DFT results

crystal; space group; system; method; result; expt.
HoFe2Al; Pmma; -; r2SCAN meta-GGA; volume 17 Å³ per atom; -
ScVO3; R-3; -; HSE06 hybrid DFT; "computed least direct gap 2.97 eV; density 4.40 g/cm³; energy above competing phases 48 meV/atom"; -
Li4P2O7; P-1; (010) surface; r2SCAN meta-GGA; ionization energy 7.0 eV; -
LiPtZn3; Cmcm; -; r2SCAN meta-GGA; "shear modulus 33 GPa; Young's modulus 89 GPa"; -
ScNi4Au; F-43m; -; r2SCAN meta-GGA; formation energy -0.4 eV per atom; -
Sm2PdO4; P21/c; -; r²SCANh; "density 8.09 g/cm³; energy above competing phases 15 meV/atom"; -
Ti5AlSb2; I4/mcm; -; r2SCAN meta-GGA; computed band gap 0.0 eV; -
Sr5P2O2; P4/mmm; -; HSE06 hybrid DFT; computed band gap 1.8 eV; -
Na2GeO3; Cmc21; -; the RPA on the volume (on PBEsol's orbitals); volume by the RPA 13.88 Å³ per atom; volume = 13.78 Å³/atom (diffraction)
SrBiO3(100) surface; P21/c; -; r2SCAN meta-GGA; surface energy 0.7 J/m²; -
Rh3Ge; I4/mcm; -; r2SCAN meta-GGA; "density 11.39 g/cm³; energy above competing phases 41 meV/atom; cohesive energy 5.36 eV/atom; states at Fermi level 0.82 per eV per atom"; -
perovskite SrVO3; -; u: 4.2, j: 0.48, bands: r2scan, kelvin: 600; r²SCAN+DMFT on the frontier bands at 600 K with U = 4.2 eV and J = 0.48 eV, paramagnetic; "paramagnet's gap by DMFT on the frontier bands 0.0 eV; paramagnet's lasting local moment along one axis by DMFT on the frontier bands 0.3 μB"; -
HgBiAs; C2/m; -; r²SCAN+rVV10; formation energy 0.0 eV per atom; -
BeSiAsP; Cc; -; AFQMC on cohesion (against r²SCAN+rVV10); correction by AFQMC to the cohesive energy -0.13 eV per atom; -
K3V3O8; P-3m1; start: r²SCAN; spin-polarised G0W0 from r²SCAN; margin from the conduction edge up to the lowest empty d level by G0W0 from r2SCAN 0.00 eV; -
Ti2AlN; P63/mmc; (10-11) surface; r2SCAN meta-GGA; surface energy 2.1 J/m²; -